compound  space group  system  method  remark  result  experiment
La2PbI2  R-3m  +1% biaxial strain in the (001) plane, other dimensions held  M05-2X  -  optical absorption threshold at 10 per micron 3.080 eV; power reflection coefficient at 589 nm 21.83 %; refractive index at a wavelength of 589 nm 2.754; Im(ñ) at 589 nm 0.000; refractive index at a wavelength of 193 nm 2.520; Im(ñ) at 193 nm 1.630  -
Ba4Te3S  Pm-3m  -  PET-OMat-S (machine-learned potential)  -  average volume per atom 42.1 Å^3/atom  -
He  Im-3m  at 2 GPa  rVV10  -  theoretical band gap 17.99 eV  -
Pb2GeO4  Pnma  -  SevenNet-0 (machine-learned potential)  without LO-TO splitting  highest phonon wavenumber at q = 0 (without LO–TO splitting) 718 cm-1  -
BaMg5Ga2  Immm, No. 71  -  GGA-PBEsol  -  average volume per atom 24.5 Å^3/atom  -
V8Re  I4/mmm, No. 139  -  GGA-PBEsol  -  density of states within about 0.2 eV of the Fermi energy 1.339 states/eV per atom; G_Hill 63.11 GPa; Hill Young's modulus EH 172.7 GPa; C11 342.3 GPa; C12 154.3 GPa; C13 154.3 GPa  -
zinc-blende GaN  -  uniaxial strain ε = +0.8% along [110]  GGA-PBEsol  -  theoretical minimum direct band gap 1.683 eV  unstrained GaN (zincblende, F-43m): band gap = 3.3 eV (0 K)
Co4AgAl5  P4/mmm, No. 123  -  GGA-PBEsol  doubtful  density of states within about 0.2 eV of the Fermi energy 0.508 states/eV per atom  -
C3H6N8  P-1  at 1.5 GPa  HSE06+D3(BJ)  doubtful  direction-averaged hole mass mh (harmonic mean) 3.100 mₑ  -
V4N  Pm-3m  -  MACE-MPA-0 (machine-learned potential)  -  G_Hill 32.38 GPa; Hill Young's modulus EH 92.08 GPa; C11 257.3 GPa; C12 166.4 GPa; C44 25.74 GPa; Poisson's ratio (Hill) 0.422  -
Ba2Lu2O5  Ima2, No. 46  -0.75% equibiaxial strain in (100)  r²SCAN  -  strain energy 1.304 meV per atom; average in-plane stress (tensile positive) -1.683 GPa  -
Al3N2P  Cmc2_1, No. 36  -  r²SCAN  -  conduction-band effective mass 0.39 mₑ  -
CoNi4Cu4In3  P3m1, No. 156  pressurized to 3 GPa  r²SCAN  -  net magnetization 0.23 μ_B/atom  -
cubic AlN  F-43m, No. 216  -  GGA-PBEsol  -  theoretical band gap 3.18 eV  band gap = 5.34 eV (zincblende)
hematophanite (Pb4Fe3O8Cl)  -  pressurized to 3 GPa  HSE  -  maximum site-projected spin moment 4.278 μ_B  Pb4Fe3O8Cl (P4/mmm) at ambient pressure: ordered moment = 3.94 μB (for Fe, 10 K, neutron powder diffraction)
V5S4  I4/m, No. 87  uniaxial strain ε = +1% along [001]  r²SCAN  -  average Poisson strain -0.196 %  -